compound & space group & system & functional & remark & result & experiment \\
\hline
tetragonal AGS & - & - & PET-OMat-S (machine-learned potential) & - & arithmetic mean of the Voigt and Reuss shear moduli 20.22 GPa; Young's modulus (Voigt–Reuss–Hill average) 54.56 GPa; second-order elastic constant C11 80.31 GPa; second-order elastic constant C12 53.33 GPa; second-order elastic constant C13 51.35 GPa; second-order elastic constant C33 71.86 GPa & shear modulus 19 GPa, Young's modulus 52 GPa, C11 86.5 GPa (chalcopyrite), C12 58.4 GPa (tetragonal, single crystal, 298 K), C13 59.2 GPa (tetragonal, single crystal, 298 K), C33 75.1 GPa (chalcopyrite) \\
Hf2NbTiSi4 & Pm & - & SevenNet-0 (machine-learned potential) & - & arithmetic mean of the Voigt and Reuss shear moduli 61.93 GPa; Young's modulus (Voigt–Reuss–Hill average) 164.0 GPa & - \\
NaTl-type NaIn & - & - & r2SCAN+SOC & - & atomic volume 25 Å^3/atom & volume 24.63 Å³/atom (diffraction) \\
AgLiCu₂Te₂ & #164 & on the lattice of NaLiCu2Te2 & DFT-PBE & - & average DOS within approximately ±0.2 eV of the Fermi level 0.110 states/eV per atom & - \\
MgCoO2 & R3m & - & PBE+U & not the ground state & maximum local spin moment 2.472 μ_B & - \\
Pb2SnTiO6 & Fm-3m & - & MACE-MPA-0 (machine-learned potential) & - & energy relative to the P4mm phase 21.52 meV/atom & - \\
ordered Al₀.₅In₀.₅N & #156 & - & GW (G0W0 from PBE) & - & theoretical bandgap 1.8 eV & Al0.5In0.5N (alloy, wurtzite, P63mc): optical gap 2.56 eV (film, sputtered on sapphire, degenerate n-type 10^20-10^21 cm-3, Burstein-Moss shifted) \\
ordered In₀.₅Ga₀.₅AlSe₃ & #8 & +2.4% biaxial strain in the (001) plane & DFT-r2SCAN & - & electron effective mass 0.27 m_0 & - \\